First-principles data

rock-salt ScN (Fm-3m) by RPBE+SOC -> bulk modulus 188 GPa [measured: bulk modulus = 221 GPa (powder, synchrotron XRD in a diamond anvil cell to 53.9 GPa)]
cubic TaC by revPBE -> bulk modulus 324 GPa [measured: bulk modulus = 330 GPa]
SnGe₂Se₂Te (P3̄m1) by SevenNet-l3i5 (machine-learned potential) -> bulk modulus 51 GPa
Hg₃PO₄Br (P2₁3) by SevenNet-0+D3(BJ) (machine-learned potential) -> bulk modulus 36 GPa
MoSSe (P3̄m1) by rev-vdW-DF2 -> bulk modulus 53 GPa
β-Co by RPBE -> bulk modulus 189 GPa [measured: bulk modulus = 182 GPa (300 K)]
GaB₂As₃ (P3m1), in the unit cell of AlB₂As₃ by r²SCAN -> bulk modulus 104 GPa
tantalum niobium carbide TaNbC₂ (P4/mmm) by MACE-MPA-0 (machine-learned potential) -> bulk modulus 362 GPa
KYS2 (R-3m), on the lattice of KBiS2 by MACE-MPA-0+D3(BJ) (machine-learned potential) -> bulk modulus 35 GPa
Ga4AlSb5 (I-4m2) by PBE -> bulk modulus 45 GPa
HfTa3O8 (Cmmm) by SevenNet-l3i5 (machine-learned potential) -> bulk modulus 248 GPa
cubic BAs (F4̄3m) by rVV10 -> bulk modulus 127 GPa [measured: bulk modulus = 148 GPa (cubic)]